Simulation summary

r²SCAN run on monoclinic wolframite-type cupric tungstate, +3% biaxial strain in the (010) plane (remark: not the ground state) finished: volume per atom = 11.3 Å3/atom; vs experimental value: unstrained CuWO4 (P-1): volume 11.02 Å³/atom (diffraction)
LAK run on GaAl4P2As3 (I-4m2), -0.75% uniaxial strain along [110] finished: volume per atom = 22.4 Å3/atom
r²SCAN run on orthorhombic SnSi7 (Amm2), +0.75% uniaxial strain along [001] finished: volume per atom = 21.8 Å3/atom
r²SCAN run on MgHN (Ama2) finished: volume per atom = 9.6 Å3/atom; vs experimental value: MgHN (P6/m): volume 11.87 Å³/atom (300 K, diffraction)